rhombohedral NiAgAl3 (R3m); MACE-MPA-0 (machine-learned potential); elastic constant C44 34.00 GPa; Poisson's ratio (Hill average) 0.349; longitudinal speed of sound in a polycrystal 5.062 km/s; transverse speed of sound in a polycrystal 2.435 km/s; elastic Debye temperature 327.9 K
tetragonal Ag2TlAlS4 (I-4); r2SCAN; elastic constant C44 20.77 GPa; Poisson's ratio (Hill average) 0.379; longitudinal speed of sound in a polycrystal 4.007 km/s; transverse speed of sound in a polycrystal 1.767 km/s; elastic Debye temperature 207.8 K
tetragonal Li2RaSnSe4 (I-42m); PET-MAD-S 1.6 (machine-learned potential); elastic constant C44 15.27 GPa; Poisson's ratio (Hill average) 0.328; longitudinal speed of sound in a polycrystal 3.394 km/s; transverse speed of sound in a polycrystal 1.718 km/s; elastic Debye temperature 187.0 K
trigonal BaTiV2O8 (P-3m1); SevenNet-0 (machine-learned potential); elastic constant C44 21.29 GPa; Poisson's ratio (Hill average) 0.335; longitudinal speed of sound in a polycrystal 5.104 km/s; transverse speed of sound in a polycrystal 2.543 km/s; elastic Debye temperature 334.7 K
tetragonal Hf4NbZn5 (P4/mmm); MACE-MPA-0 (machine-learned potential) (remark: doubtful: the cell is unstable against strain in DFT); elastic constant C44 84.81 GPa; Poisson's ratio (Hill average) 0.346
cubic Ti3Ir (Fm-3m); PBEsol; elastic constant C44 70.90 GPa; Poisson's ratio (Hill average) 0.337; longitudinal speed of sound in a polycrystal 5.417 km/s; transverse speed of sound in a polycrystal 2.685 km/s; elastic Debye temperature 363.9 K [observed: Ti3Ir (Pm-3n): Debye temperature 239 K (polycrystal, calorimetric, T³ term of the low-temperature heat capacity)]
CdInSbSe (R3m); PBEsol; elastic constant C44 15.49 GPa; Poisson's ratio (Hill average) 0.326; longitudinal speed of sound in a polycrystal 3.501 km/s; transverse speed of sound in a polycrystal 1.779 km/s; elastic Debye temperature 188.0 K
rhombohedral MgBiO3 (R-3); MACE-MPA-0 (machine-learned potential); elastic constant C44 57.52 GPa; Poisson's ratio (Hill average) 0.293; longitudinal speed of sound in a polycrystal 5.563 km/s; transverse speed of sound in a polycrystal 3.012 km/s; elastic Debye temperature 415.9 K
hexagonal SrHOBr (P6_3mc); SevenNet-0 (machine-learned potential); elastic constant C44 8.98 GPa; Poisson's ratio (Hill average) 0.313; longitudinal speed of sound in a polycrystal 3.688 km/s; transverse speed of sound in a polycrystal 1.925 km/s; elastic Debye temperature 232.5 K
tetragonal SrPdCuGe2 (I-4m2); PET-OMAD-S (machine-learned potential); elastic constant C44 40.09 GPa; Poisson's ratio (Hill average) 0.302; longitudinal speed of sound in a polycrystal 4.248 km/s; transverse speed of sound in a polycrystal 2.263 km/s; elastic Debye temperature 283.4 K
cubic CoNiAs (F-43m); PBEsol; elastic constant C44 76.93 GPa; Poisson's ratio (Hill average) 0.396
tetragonal ordered Mg0.25Hg0.25Zn0.5Se (I-4); HSE06; elastic constant C44 30.58 GPa; Poisson's ratio (Hill average) 0.325; longitudinal speed of sound in a polycrystal 3.928 km/s; transverse speed of sound in a polycrystal 1.999 km/s; elastic Debye temperature 227.0 K
tetragonal Zr4VN4 (I4/m); PET-OMat-S (machine-learned potential); elastic constant C44 81.26 GPa; Poisson's ratio (Hill average) 0.279; longitudinal speed of sound in a polycrystal 6.563 km/s; transverse speed of sound in a polycrystal 3.634 km/s; elastic Debye temperature 516.1 K
tetragonal Ta6VFe (I4/mmm); PET-OMat-S (machine-learned potential); elastic constant C44 42.75 GPa; Poisson's ratio (Hill average) 0.390; longitudinal speed of sound in a polycrystal 4.150 km/s; transverse speed of sound in a polycrystal 1.764 km/s; elastic Debye temperature 232.4 K
tetragonal MgHfIr2 (P4/mmm); PET-MAD-S 1.6 (machine-learned potential); elastic constant C44 94.48 GPa; Poisson's ratio (Hill average) 0.313; longitudinal speed of sound in a polycrystal 4.116 km/s; transverse speed of sound in a polycrystal 2.147 km/s; elastic Debye temperature 282.8 K
tetragonal AgFeI4 (I-4); PET-OMat-S (machine-learned potential) (remark: not the ground state); elastic constant C44 4.66 GPa; Poisson's ratio (Hill average) 0.197